W3ZrC2 [P6_3/mmc, No. 194] by SevenNet-0 (machine-learned potential) -> shear modulus (Hill average) 42.25 GPa, Young's modulus (Hill average) 118.7 GPa, elastic constant C11 234.6 GPa, elastic constant C12 164.8 GPa, elastic constant C13 205.2 GPa, elastic constant C33 325.1 GPa
BiSr3NaO6 [R-3c, No. 167], +2.4% axial strain in the [1-100] direction by WC -> electron effective mass 0.43 electron masses
Ge3Si3N8 [C2, No. 5], -4.5% axial strain in the [001] direction by PBEsol -> volume 10.4 Å³ per atom
CrOCl, two-dimensional (2D) nanosheet by PBE -> largest spin moment on one atom 2.805 μB
Mo2S3Se [P3m1, No. 156], -2% axial strain in the [0001] direction by GLLB-SC -> calculated smallest direct gap 1.539 eV
SbAlNP [R3m, No. 160] by PET-OMAD-S (machine-learned potential) -> elastic constant C11 182.0 GPa, elastic constant C12 98.65 GPa, elastic constant C13 26.66 GPa, elastic constant C33 156.3 GPa, elastic constant C44 -9.23 GPa
BaSrHfZrO6 [Pmmm], +0.75% shear strain between [001] and [010] by PBEsol (remark: doubtful: the cells may differ in a second way, such as a distortion that only some of them made, so their differences needn't come from the stated change) -> mean distance to the nearest neighbour 2.212 Å, shortest distance from Hf to its first shell of neighbours 2.064 Å, longest distance from Hf to its first shell of neighbours 2.084 Å
SnSSe, two-dimensional (2D) nanosheet by PBEsol (remark: doubtful) -> electron affinity 5.10 eV
Zn3Cd2S3Se2 [R3m, No. 160] by Stillinger-Weber (force field) -> elastic constant C44 28.38 GPa
Fe2Co3Pd3 [P-4m2] by SevenNet-l3i5 (machine-learned potential) (remark: doubtful: it relaxed to a cell whose proportions differ from the given one's by over 8%; without LO-TO splitting) -> highest zone-center phonon 230 cm⁻¹
Ti2CN [P4/mmm, No. 123], -1.6% axial strain in the [100] direction by PBEsol -> lowest optical phonon at the zone centre (negative if imaginary) 297.9 cm⁻¹
GaIn4AlTe3Se3, two-dimensional (2D) nanosheet, under an in-plane biaxial strain of -1.5% by HSE06@PBE -> calculated smallest direct gap 2.588 eV
Zn3Hg3S5Se [P3m1, No. 156], under biaxial strain of +2% in the (0001) plane by PBEsol -> energy relative to the unstrained cell 5.392 meV/atom, mean in-plane stress, positive in tension 1.913 GPa
InGa5As6 [P3m1], -1% uniaxial strain along [0001] by PBEsol -> lowest optical phonon at the zone centre (negative if imaginary) 32.90 cm⁻¹
CsCdCl3 [R3m], on the lattice of CsGeCl3 by GW (G₀W₀@PBE) -> calculated band gap 3.63 eV; vs experiment: unstrained CsCdCl3 (P63/mmc): optical gap 4.75 eV (optical absorption)
Mo2TiZrSi8 [Pm, No. 6] by r2SCAN -> formation energy -0.34 eV per atom
InScYN3 [Cmcm, No. 63] by SevenNet-0+D3(BJ) (machine-learned potential) -> transverse speed of sound in a polycrystal 3.739 km/s, elastic Debye temperature 529.2 K
ZrHfO4 [Pmmn, No. 59], under biaxial strain of -2% in the (001) plane by PBEsol -> hole mass (harmonic mean over directions) 1.137 m_e, energy relative to the unstrained cell 17.35 meV/atom, mean in-plane stress, positive in tension -12.63 GPa
ZnCdS2 [R3m, No. 160] by r2SCAN -> volume 22.4 Å³ per atom
In2TeSe [R3m, No. 160] by rVV10 -> lowest optical phonon at the zone centre (negative if imaginary) 34.35 cm⁻¹
Ni2ThGe2 [I4/mmm, No. 139], under biaxial strain of -0.75% in the (001) plane by r2SCAN -> strain normal to the (001) plane 0.738 %
CuNiSi2 [Pmn2_1, No. 31] by PBEsol -> density of states within about 0.2 eV of the Fermi level 0.398 states/eV per atom
Al6NiCu2Ru3 [Cmmm, No. 65], -2.4% axial strain in the [010] direction by r2SCAN -> lattice constant a 4.295 Å, lattice constant b 12.53 Å, lattice constant c 5.702 Å, density 7.047 g/cm³, mean distance to the nearest neighbour 2.510 Å, shortest distance from Ru to its first shell of neighbours 2.489 Å
Zr2V2WRe [C2/m] by PET-OMAD-S (machine-learned potential) -> bulk modulus 178 GPa
Nb4CN2 [I4/mmm, No. 139] by PET-MAD-S 1.6 (machine-learned potential) -> volume 12.3 Å³ per atom
CaCrO4 [I41/amd] by PBE -> lattice constant a 7.337 Å, lattice constant c 6.314 Å, density 3.050 g/cm³, mean distance to the nearest neighbour 1.785 Å, shortest distance from Cr to its first shell of neighbours 1.657 Å, longest distance from Cr to its first shell of neighbours 1.657 Å; vs experiment: a = 7.265 Å (tetragonal), density 3.142 g/cm³ (chromatite, X-ray density from cell)
AgRb5Te3 [P-62m, No. 189], under 4 GPa by MACE-MPA-0 (machine-learned potential) -> volume 37.1 Å³ per atom
AlIn2P2Sb [I-4m2, No. 119], under biaxial strain of +1.5% in the (001) plane by PBE -> lattice constant a 4.319 Å, lattice constant c 17.74 Å, density 4.420 g/cm³, mean distance to the nearest neighbour 2.569 Å, shortest distance from Al to its first shell of neighbours 2.463 Å, longest distance from Al to its first shell of neighbours 2.463 Å
CsTlCl3 [Fm-3m], -1% uniaxial strain along [110] by r2SCAN -> calculated smallest direct gap 1.797 eV
fluorite-type PtSn2 [Fm-3m] by PET-MAD-S 1.6 (machine-learned potential) -> volume 22.7 Å³ per atom; vs experiment: volume 22.19 Å³/atom (diffraction)
Zr2SrBaO6 [Amm2, No. 38] by vdW-DF2 -> electron effective mass 0.53 electron masses
AlGaInSb3 [Imm2, No. 44], +1% axial strain in the [001] direction by HSE06@PBE -> calculated smallest direct gap 0.862 eV